Computed values

Q: What does HSE06+D3(BJ) give for PdNO2F6 (space group Cmmm) (at 1.5 GPa)?
A: The wavenumber of the lowest-lying optical phonon at the Brillouin zone centre (negative if imaginary) is -535.0 cm-1.

Task: estimate the r2SCAN+D3(BJ)-ATM result for Sr3Zn3BiAs2H3 (space group R3) (at 2.5 GPa).
Answer: mean atomic volume 18.7 Å³/atom

Q: What does rVV10+SOC give for Fe3RuCu2Al6 (space group I4mm)?
A: The D(E) averaged from about 0.4 eV below to about 0.4 eV above EF is 0.738 states/eV per atom, the maximum atom-resolved spin moment is 0.742 μ_B and the maximum on-site orbital magnetic moment (absolute value) is 0.039 μ_B.

Task: estimate the r2SCAN+rVV10 result for CdNiC2O6 (space group R-3) (-2% biaxial strain in the (0001) plane).
Answer: magnetic moment 0.20 Bohr magnetons per atom

Q: What does DFT (r2SCAN) give for Si3N (space group P6322) (remark: without LO-TO splitting)?
A: The highest Γ-point phonon frequency is 380 cm-1.

Task: estimate the r2SCAN+rVV10 result for NaLi3Be2TeS3 (space group Cm) (remark: doubtful: the cell and its end members may not have kept one structure).
Answer: NaLi3Be2S4–NaLi3Be2Te4 mixing energy (Cm endmembers as reference) 21.20 meV atom⁻¹

Task: estimate the rev-vdW-DF2 result for CdI2-type germanium diiodide.
Answer: wavenumber of the lowest-lying optical phonon at the Brillouin zone centre (negative if imaginary) 68.97 cm-1, directionally averaged lattice thermal conductivity κL at 300 K 1.527 W m-1 K-1, 300 K lattice thermal conductivity (LTC) transverse to the c axis 1.997 W m-1 K-1, κL,c(300 K) 0.588 W m-1 K-1 and average lattice thermal conductivity of the isotopically pure crystal at 300 K 1.531 W m-1 K-1

Task: estimate the DFT-PBEsol result for Ag4HfTe3S (space group Cm).
Answer: aggregate shear-wave velocity VS 1.551 km/s and ΘD (elastic) 172.7 K

Task: estimate the AM05 result for CsSbTeO6 (space group P312).
Answer: conduction-band effective mass 0.51 m_0

Task: estimate the optPBE-vdW result for SiCl3 (space group R-3) (at 4 GPa).
Answer: mean atomic volume 23.7 Å³/atom

Q: What does hybrid DFT (HSE06) give for Mg3CuS3Se (space group Cm) (on the lattice of Mg3CdS3Se)?
A: The computed E_gap is 0.00 eV.

Task: estimate the PET-OMat-S (machine-learned potential) result for Mg3Rh2CuIn3 (space group P-62m).
Answer: compression modulus 84 GPa

Q: What does DFT (r2SCAN) give for AuMgCuZn (space group F-43m)?
A: The theoretical density is 9.692 g/cm3, the mean nearest-neighbour (NN) spacing is 2.691 Å, the a-axis lattice constant is 6.214 Å and the Mg-site bond length averaged over the 8 nearest neighbours is 2.691 Å.

Q: What does DFT (r2SCAN) give for YPd2ZnGa2 (space group P-3m1)?
A: The mean atomic volume is 17.6 Å³/atom.

Task: estimate the mBEEF result for Sr3La3AlGa2Si3 (space group C2).
Answer: D(E) averaged from about 0.4 eV below to about 0.4 eV above EF 0.499 states/eV per atom

Q: What does r2SCAN+rVV10 give for LaNbO4 (space group I41/a)?
A: The mean atomic volume is 14.0 Å³/atom.
As measured, LaNbO4 (C2/c) has a volume of 13.85 Å³/atom (diffraction).